Calculated properties

gamma-TaNO, (100)-plane biaxial strain: +0.8% by r2SCAN -> mean atomic volume 13.6 Å3/atom [observed: unstrained TaNO (C2/m): volume = 13.51 Å³/atom (diffraction)]
RhAgIr$_6$ in P4/mmm by HSE06 -> mean atomic volume 14.3 Å3/atom